We ran r²SCAN+D3 on argyrodite-type Ag7AsS6 and found that its lattice parameter along the a axis is 10.409 Å. As measured, Ag7AsS6 (P213) has a = 10.475 Å (diffraction).
We ran rev-vdW-DF2 on rock-salt PbSe (space group Fm-3m) and found that its lattice parameter along the a axis is 6.165 Å. In experiments on it, a = 6.14 Å (rock salt, 298 K).